[LDA] InCaBr3 [Cmcm, No. 63]: calculated smallest valence-to-conduction band gap at the same k-point = 2.870 eV
[HSE06+D3(BJ)] SbSeBr [P63mc], on the lattice of SbSeCl: calculated smallest valence-to-conduction band gap at the same k-point = 1.089 eV
[HSE06] HgAg2GeS2Se2 [Fmm2, No. 42]: calculated smallest valence-to-conduction band gap at the same k-point = 0.829 eV
[LDA] CdSrCs2Cl6 [Fm-3m, No. 225]: calculated smallest valence-to-conduction band gap at the same k-point = 3.819 eV
[LDA] Al2TeSe [R3m]: calculated smallest valence-to-conduction band gap at the same k-point = 1.141 eV
[HISS] AgBa2PO6 [I4/m, No. 87]: calculated smallest valence-to-conduction band gap at the same k-point = 1.989 eV
[r²SCAN] Ba3OS2 [P-3m1, No. 164]: calculated smallest valence-to-conduction band gap at the same k-point = 2.557 eV
[HSE06] AuCsS [Cmcm, No. 63]: calculated smallest valence-to-conduction band gap at the same k-point = 2.898 eV
[LDA] HfZn2O4 [C2/m, No. 12]: calculated smallest valence-to-conduction band gap at the same k-point = 2.742 eV
[GW (G₀W₀@HSE06)] Li2HOCl [P4mm]: calculated smallest valence-to-conduction band gap at the same k-point = 9.069 eV
[GW (G₀W₀@r2SCAN)] Ca2AlTaO6 [Fm-3m]: calculated smallest valence-to-conduction band gap at the same k-point = 5.779 eV
[HSE12s] wurtzite CdO: calculated smallest valence-to-conduction band gap at the same k-point = 1.407 eV [expt.: CdO (Fm-3m): smallest direct gap 2.29 eV (polycrystal, optical, degenerate n-type, annealed at 1000 C, Burstein shifted, photocurrent spectroscopy)]
[MN15] GaIn3P2Sb2 [C2, No. 5], +2% equibiaxial strain in (100): calculated smallest valence-to-conduction band gap at the same k-point = 1.520 eV
[GGA-PBEsol] ZnCdMg2Te4 [P-4m2, No. 115], under 1.5 GPa pressure: calculated smallest valence-to-conduction band gap at the same k-point = 1.563 eV
[HSE06] ordered ZnS0.25Se0.75 [P-43m, No. 215], under 2 GPa pressure: calculated smallest valence-to-conduction band gap at the same k-point = 2.719 eV
[N12-SX] SnS2 [R-3m], +0.8% biaxial strain in the (0001) plane: calculated smallest valence-to-conduction band gap at the same k-point = 2.530 eV [expt.: unstrained SnS2 (P-3m1): smallest direct gap 2.88 eV (optical measurement)]
[r²SCAN] Cu2B2S3Se [C2]: calculated smallest valence-to-conduction band gap at the same k-point = 1.805 eV
[HSE06] ordered PbSe0.8Te0.2 [R-3m, No. 166], under 4 GPa pressure: calculated smallest valence-to-conduction band gap at the same k-point = 0.604 eV
[GGA-PBEsol] SrCl2 [P42/mnm, No. 136], keeping the CaCl2 lattice: calculated smallest valence-to-conduction band gap at the same k-point = 5.647 eV [expt.: unstrained SrCl2 (Fm-3m): band gap 7.5 eV]
[HSE06] Zn4Mg2TeSSe4 [C2/m, No. 12] (remark: doubtful): calculated smallest valence-to-conduction band gap at the same k-point = 0.245 eV
[revPBE0] ordered HgS0.8Se0.2 [R3m, No. 160]: calculated smallest valence-to-conduction band gap at the same k-point = 0.728 eV
[HSE12s] normal spinel Al2MgO4, +1.6% strain along the [110] axis, no transverse cell relaxation: calculated smallest valence-to-conduction band gap at the same k-point = 7.366 eV
[DD-PBE0] Ca4PCl5 [C2/m, No. 12], -1% [100] uniaxial strain: calculated smallest valence-to-conduction band gap at the same k-point = 3.929 eV
[HSE06] BeCd3S3Te [R3m, No. 160]: calculated smallest valence-to-conduction band gap at the same k-point = 2.049 eV